DFT results

Mo4AlSe8 in R3m was studied in DFT (PBEsol) (remark: doubtful: the gap is so narrow that the bands may be crossed or inverted), where its theoretical band gap equals 0.13 eV.
ordered Cd0.5Zn0.5S0.5Se0.5 in P3m1 (uniaxially strained by +2.4% along [0001]) was studied in DFT (PBEsol), where its theoretical band gap equals 0.45 eV. In the lab, Cd0.5Zn0.5S0.5Se0.5 (wurtzite, P63mc) shows a band gap of 2.43 eV (film, 300 K, optical transmission).
spinel CdIn2Se4 in Fd-3m was studied in SCAN, where its theoretical band gap equals 0.69 eV. Experimentally, CdIn2Se4 (phase not stated) has a band gap of 1.51 eV (indirect).
Within DFT (PBEsol), VSi2C3 in P3m1 is found to have a theoretical band gap of 0.00 eV.
Within HSEsol, ordered Sn0.5Ge0.5TiO4 in P3 (6 GPa) is found to have a theoretical band gap of 5.37 eV.
GeO in P4/nmm (at 1 GPa) was studied in GW (G0W0@PBE), where its theoretical band gap equals 1.20 eV.
La2ScInO6 in P21/c (+2.25% shear strain between [010] and [001]) was studied in PBE0, where its theoretical band gap equals 5.75 eV.
GaAl2P2As in Imm2 was studied in HSE06@PBE, where its theoretical band gap equals 2.15 eV.
Within GW (G0W0@PBE), ordered Sc0.5Ga0.5BN2 in P-42m (uniaxially strained by +1.6% along [110]) is found to have a theoretical band gap of 3.38 eV.
Within DFT (PBEsol), cubic perovskite strontium zirconate is found to have a theoretical band gap of 3.23 eV.
Within DFT-LDA, ordered Ge0.75Si0.25O2 in R-3 ((0001) biaxial strain, ε = +2.4%) is found to have a theoretical band gap of 1.17 eV.
ordered Hg0.5Zn0.5S0.5Se0.5 in Pmm2 (cell parameters taken from CdZnSSe) was studied in PBE0@PBE, where its theoretical band gap equals 1.63 eV.
Within r2SCAN meta-GGA, CrTiHfN3 in I4mm (+4.5% shear strain between [110] and [001]) is found to have a theoretical band gap of 0.00 eV.
La2YScO6 in Pm was studied in HSE03, where its theoretical band gap equals 4.59 eV.
A 2D form of GeBi2Se2Te2 was studied in DFT (PBEsol), where its theoretical band gap equals 0.69 eV.
AuVOSe in Pmm2 was studied in HSEsol, where its theoretical band gap equals 0.00 eV.
Within DFT (PBEsol), LaMnSi2 in Cmcm ((010) biaxial strain, ε = -1%) is found to have a theoretical band gap of 0.00 eV.
LiNbO3 in P21/c (-1.5% uniaxial strain along [100]) was studied in DFT (PBEsol), where its theoretical band gap equals 3.39 eV. As measured, unstrained LiNbO3 (trigonal, R3c) has a band gap of 4.0 eV.
Within SCAN, PbAl2HfO6 in Imm2 ((010) biaxial strain, ε = -3%) is found to have a theoretical band gap of 3.40 eV.
Within HSE06 hybrid DFT, SrBaTi2O6 in Amm2 is found to have a theoretical band gap of 3.61 eV. When Ba0.5Sr0.5TiO3 (alloy, Pm-3m) is measured, the optical gap is 3.96 eV (film).
ordered Ge0.2Si0.8C in I-4m2 (uniaxially strained by +2.4% along [110]) was studied in DFT-LDA, where its theoretical band gap equals 1.26 eV.
low quartz (silica) (uniaxially strained by -2.4% along [0001]) was studied in HSE06@PBE, where its theoretical band gap equals 7.56 eV. When unstrained SiO2 (quartz, P3121) is measured, the band gap is 9.0 eV (approximate).
Within DFT (PBEsol), BaHfZn2 in P4/mmm (uniaxially strained by +2% along [110]) is found to have a theoretical band gap of 0.00 eV.
Within DFT (PBE), trigonal selenium in P3221 (remark: doubtful: the result may owe much to the strain of another method's geometry) is found to have a theoretical band gap of 0.43 eV. In experiments on it, the band gap is 1.8 eV (hexagonal selenium, quoted experimental value).
Within GW (G0W0@LDA), ordered MgS0.5Se0.5 in P3m1 (2 GPa) is found to have a theoretical band gap of 4.09 eV.
Within HSE06@PBE, Cd3Mg3S5Se in P3m1 is found to have a theoretical band gap of 2.64 eV.
Within HSEsol, rutile titanium dioxide is found to have a theoretical band gap of 3.22 eV. As measured, it has a band gap of 3.05 eV (rutile).
Within GLLB-SC, GeSSe in C2 (C2 order) is found to have a theoretical band gap of 2.94 eV.
Within HSE06@PBE, BYNO in Fm-3m is found to have a theoretical band gap of 4.83 eV. When it is measured, the band gap is 3.8 eV (powder, diffuse reflectance).
Cd3SSeTe in Imm2 was studied in HSE06@PBE, where its theoretical band gap equals 1.27 eV.
Ti3C2Si MAX phase ((0001) plane strained biaxially by +2.4%, remaining dimensions unchanged) was studied in DFT (PBE), where its theoretical band gap equals 0.00 eV. When unstrained Ti3C2Si (P63/mmc) is measured, the band gap is 0 eV (a metal, no gap).
ordered CdS0.25Se0.75 in Cm (+3% uniaxial deformation along [010], cell otherwise fixed) was studied in AM05, where its theoretical band gap equals 0.61 eV.